Computed values

NbTiC2 in P4/mmm, #123 / r2SCAN meta-GGA / phonon-limited resistivity at 300 K: 19 μΩ cm
rock-salt lithium bromide in Fm-3m, #225 / PET-OMAD-S (machine-learned potential) / shear modulus (Hill average): 19.05 GPa / Young's modulus (Hill average): 47.12 GPa / elastic constant C11: 53.91 GPa / elastic constant C12: 17.80 GPa / elastic constant C44: 19.74 GPa / Poisson's ratio (Hill average): 0.237; vs experiment: shear modulus 15.06 GPa (rock salt, 295 K, Hill average of single-crystal elastic constants, ultrasonic pulse), Young's modulus 37.67 GPa (NaCl structure, polycrystal, 298 K, Voigt-Reuss-Hill average of single-crystal constants, from single-crystal elastic constants), C11 39.4 GPa (rocksalt), C12 18.9 GPa (NaCl type, single crystal, 300 K, adiabatic), C44 19.1 GPa (single crystal, 298 K), Poisson's ratio 0.256 (298 K, isotropic value quoted from compiled elastic data)
zinc-blende ZnSe in F-43m, -2% uniaxial strain along [111] / r2SCAN meta-GGA / computed band gap: 1.8 eV; vs experiment: unstrained ZnSe (F-43m): band gap 2.7 eV (bulk)
GaScYN3 in P3m1, #156, biaxially strained by -1.5% in the (0001) plane / rVV10 / electron effective mass: 0.36 electron masses
MoP in P-6m2, -1.5% uniaxial strain along [11-20], other dimensions held / DFT (PBEsol) / computed band gap: 0.0 eV; vs experiment: unstrained MoP (P-6m2): band gap 0 eV (a metal, no gap)
B1 strontium sulfide / DFT (PBE) / bulk modulus: 49 GPa; vs experiment: bulk modulus 58 GPa (powder)
bcc vanadium, ε_biax = +1% in the (001) plane, all other strains zero / PET-MAD-S 1.6 (machine-learned potential) / energy relative to the unstrained cell: 2.270 meV/atom / mean in-plane stress, positive in tension: 2.691 GPa
AuHf2 in I4/mmm, #139, biaxially strained by +0.8% in the (001) plane / DFT (PBEsol) / lattice constant a: 3.232 Å / lattice constant c: 11.45 Å / density: 15.38 g/cm³ / mean distance to the nearest neighbour: 2.942 Å / shortest distance from Hf to its first shell of neighbours: 2.942 Å / longest distance from Hf to its first shell of neighbours: 3.232 Å; vs experiment: unstrained AuHf2 (C11b, I4/mmm): a = 3.231, c = 11.606 Å
Ti3NbN4 in P4/mmm / PET-OMat-S (machine-learned potential) / formation energy: -1.6 eV per atom
ZrTi2HfN4 in P4mm / r2SCAN meta-GGA / formation energy: -1.9 eV per atom
CdBe3Te4 in P-43m, #215 / DFT-LDA / volume: 24 Å³ per atom
BaTe3 in P-421m / DFT (PBEsol) / density: 6.549 g/cm³ / mean distance to the nearest neighbour: 3.137 Å / lattice constant a: 7.883 Å / lattice constant c: 4.245 Å; vs experiment: a = 7.915, c = 4.43 Å
cadmium telluride / HSE06 hybrid DFT / computed band gap: 1.4 eV; vs experiment: band gap 1.5 eV (sphalerite, at Γ)
CdO in Fm-3m, +0.75% biaxial strain in the (111) plane / DFT (PBEsol) / energy relative to the unstrained cell: 0.893 meV/atom / mean in-plane stress, positive in tension: 1.454 GPa
titanium nickel tin in F-43m, #216, using the HfNiSn cell parameters / SCAN / magnetic moment: 0.0 μB per atom
B2 WTa / DFT (PBEsol) / phonon-limited resistivity at 300 K: 6 μΩ cm
zinc silicon nitride in P3m1, #156 / PET-OMAD-S (machine-learned potential) / lowest optical phonon at the zone centre (negative if imaginary): 172.5 cm⁻¹
Nb2Ta in I4/mmm, #139 / r2SCAN meta-GGA / elastic constant C13: 145.6 GPa / elastic constant C33: 268.9 GPa / elastic constant C44: 33.63 GPa / Drude plasma energy (mean over directions): 8.212 eV / Drude plasma energy (in the basal plane): 8.497 eV / Drude plasma energy (along c): 7.611 eV
LaKTe2 in R-3m, #166 / HSE06@PBE / computed band gap: 2.2 eV
rock-salt AgBr in Fm-3m / HSE06 hybrid DFT / computed smallest direct gap: 3.784 eV; vs experiment: AgBr (phase not stated): smallest direct gap 4.44 eV (4.2 K, exciton peak plus binding energy, optical absorption)
α-tin in Fd-3m, #227, at 0.5 GPa / r2SCAN meta-GGA / lattice constant a: 6.542 Å / density: 5.633 g/cm³ / mean distance to the nearest neighbour: 2.833 Å / shortest distance from Sn to its first shell of neighbours: 2.833 Å / longest distance from Sn to its first shell of neighbours: 2.833 Å / change in volume: -1.125 %; vs experiment: Sn (α (gray tin), diamond, Fd-3m) at ambient pressure: a = 6.5 Å (286 K); Sn (α (grey tin), cubic, Fd-3m) at ambient pressure: density 5769 kg/m³
AlAu2Hf in Fm-3m, #225 / PET-OMAD-S (machine-learned potential) / volume: 17 Å³ per atom
gold(I) sulfide in Pn-3m, #224, biaxially strained by +1% in the (001) plane / PW91 / energy relative to the unstrained cell: 0.341 meV/atom / mean in-plane stress, positive in tension: 0.229 GPa
Au7Nb in Im-3m, #229 / PET-OMAD-S (machine-learned potential) / volume: 17 Å³ per atom